Calculations on LaZn4 in I4/mmm, No. 139 with DFT (PBEsol) yield a formation energy per atom of -0.3 eV/atom. Experimentally, LaZn4 (Cmcm) has a formation enthalpy of -162 kJ/mol (give or take 0.031, at 298 K, by solution calorimetry in tin).
Calculations on In2Al2N3As in Pm, No. 6 with LAK (remark: doubtful: it includes the strain energy of another functional's geometry) yield a formation energy per atom of -0.3 eV/atom.
With rev-vdW-DF2, we obtain for Rb2SrIn in P4/mmm, No. 123 a formation energy per atom of 0.1 eV/atom.
Calculations on TiTa2W3 in P4/mmm, No. 123 with PET-MAD-S 1.6 (machine-learned potential) yield a formation energy per atom of -0.1 eV/atom.
With mBEEF, we obtain for CsRbThSnS4 in P2/m, No. 10 a formation energy per atom of -1.5 eV/atom.
Calculations on In5GaN6 in C222, No. 21 with PET-MAD-S 1.6 (machine-learned potential) yield a formation energy per atom of -0.2 eV/atom.
With r²SCAN+rVV10, we obtain for PdIrGe2 in Pmc21 a formation energy per atom of -0.4 eV/atom.
Calculations on CuBS2 in I-42d with DFT (PBEsol) yield a formation energy per atom of -0.4 eV/atom.
With HSE06 hybrid DFT, we obtain for V4C in I41/amd (remark: doubtful: it includes the strain energy of another functional's geometry) a formation energy per atom of -0.3 eV/atom.
Calculations on SiSn in P-4m2 with DFT (PBEsol) yield a formation energy per atom of 0.1 eV/atom.
Calculations on GaAl2Ge in R3m, No. 160 with HSE06 hybrid DFT (remark: doubtful: it includes the strain energy of another functional's geometry) yield a formation energy per atom of 0.1 eV/atom.
With r2SCAN meta-GGA, we obtain for Sc2ZrAgCu2Al3 in Amm2, No. 38 a formation energy per atom of -0.4 eV/atom.
Calculations on Ta3WCN3 in Pm, No. 6 with DFT (PBEsol) yield a formation energy per atom of -1.0 eV/atom.
Calculations on Hf2Zr2CN3 in Cmmm, No. 65 with DFT (PBEsol) yield a formation energy per atom of -1.7 eV/atom.
With DFT (PBEsol), we obtain for SrMg3SnN4 in Cm a formation energy per atom of -0.7 eV/atom.
Calculations on Mg2RhAl3 in P63/mmc, No. 194 with r2SCAN meta-GGA yield a formation energy per atom of -0.5 eV/atom.
With SOGGA, we obtain for SrLu2O4 in Fd-3m a formation energy per atom of -3.3 eV/atom.
With OFR2, we obtain for Ti2N2O in Cmc21 a formation energy per atom of -2.0 eV/atom.
With vdW-DF2, we obtain for MgZnCdSSe2 in Cc, No. 9 a formation energy per atom of -1.1 eV/atom.
With SCAN, we obtain for MgLaCuZn in F-43m, No. 216 a formation energy per atom of -0.3 eV/atom.
With DFT (PBEsol), we obtain for Hg3S2Se in C2/c, No. 15 a formation energy per atom of -0.1 eV/atom.
With r2SCAN meta-GGA, we obtain for NiCu3Mg2 in P-3m1, No. 164 a formation energy per atom of 0.2 eV/atom.
With r2SCAN meta-GGA, we obtain for Hf3In in Pm-3n, No. 223 a formation energy per atom of -0.1 eV/atom.
Calculations on SrLuAgS3 in Cmcm, No. 63 with r²SCAN+D4 (remark: doubtful: it includes the strain energy of another functional's geometry) yield a formation energy per atom of -1.9 eV/atom.